Crystal; Symmetry; Case; observed; Functional; Volume [Å³/atom]
Zr6SiSb2; #189; -; -; r²SCAN; 21.7
Mg2Ag; #74; -; -; r²SCAN; 19.4
Eu3Cu2Be2P4; #164; -; -; r²SCAN; 18.3
La2CuGa3; #191; -; -; r2SCAN+rVV10; 22.9
Li2TiO3; #12; ISPIN = 1; Li2TiO3 (C2/c): volume = 8.86 Å³/atom (diffraction); r2SCAN+U; 8.8
Ba3BiMnF5; #129; -; -; r2SCAN+U; 22.4
KBaPt2As2; #187; -; -; r²SCAN; 26.1
BaMg2Ag2; #139; -; -; PBE; 27.1
CaSiN2; #122; -; CaSiN2 (Pbca): volume = 12.11 Å³/atom (150 K, diffraction); HSE06; 12.0
Cs6Cu4O9; #8; -; -; r²SCAN; 24.7
NaFeW2O8; #13; -; -; r2SCAN+U; 11.8
Ba3Mn5O8; #81; -; -; r2SCAN+U; 16.5